{"formula": "Mg2ZnO3", "sg": "I4/mmm", "case": "+2.25% biaxial strain in the (001) plane", "xc": "PBE+D3(BJ)", "CBM effective mass [m₀]": 0.29}
{"formula": "zinc-blende GaAs", "sg": "F-43m", "xc": "GFN1-xTB (tight binding)", "mean atomic volume [Å3/atom]": 24, "measured": "volume 22.59 Å³/atom (diffraction)"}
{"formula": "Heusler Pd2LiGe", "case": "-2% uniaxial strain along [001]", "xc": "PET-MAD-S 1.6 (machine-learned potential)", "strain energy [meV atom⁻¹]": -0.105, "uniaxial tensile stress (negative in compression) [GPa]": 0.086}
{"formula": "HfZrC2", "sg": "P4/mmm", "case": "1 + 1 superlattice", "xc": "GGA-PBEsol", "(ρλ)_c [10⁻¹⁶ Ω m²]": 29.10}
{"formula": "W-Ti compound W3Ti2", "sg": "I4/mmm, no. 139", "case": "on the lattice of W3Mo2", "xc": "GGA-PBE", "calculated E_g [eV]": 0.0}
{"formula": "W-Nb compound WNb3", "sg": "P4/mmm, no. 123", "xc": "PW91", "elastic stiffness constant C13 [GPa]": 152.6, "elastic stiffness constant C33 [GPa]": 289.2, "elastic stiffness constant C44 [GPa]": 28.26, "Voigt-Reuss-Hill Poisson ratio ν_VRH": 0.409, "longitudinal sound speed in the polycrystalline material [km/s]": 4.828, "polycrystalline transverse sound velocity [km/s]": 1.891}
{"formula": "TiAl2B6 (titanium aluminum boride)", "sg": "R-3m, no. 166", "xc": "GGA-PBEsol", "mass density [g/cm³]": 3.649, "average nearest-neighbor distance [Å]": 1.939, "unit-cell parameter a [Å]": 5.167, "unit-cell edge length c [Å]": 9.843, "average nearest-neighbor distance around Ti (CN = 12) [Å]": 2.378, "average nearest-neighbor distance around Al (CN = 12) [Å]": 2.379}
{"formula": "ordered Sc0.5In0.5N", "sg": "P-4m2, no. 115", "case": "-0.5% biaxial strain in the (001) plane", "xc": "PBEsol on HSE06 bands + spin-orbit coupling", "μ_n (directional avg., T = 300 K) [cm²/(V s)]": 580.4, "300 K electron mobility averaged within the strain plane [cm²/(V s)]": 626.2, "electron mobility μ_⊥ (perpendicular to the strained plane, T = 300 K) [cm²/(V s)]": 488.7, "orientation-averaged mobility of holes at 300 K [cm²/(V s)]": 43.18, "mean mobility of holes parallel to the strained plane at 300 K [cm²/(V s)]": 39.21, "mobility of holes along the normal to the strained plane at T = 300 K [cm²/(V s)]": 51.12}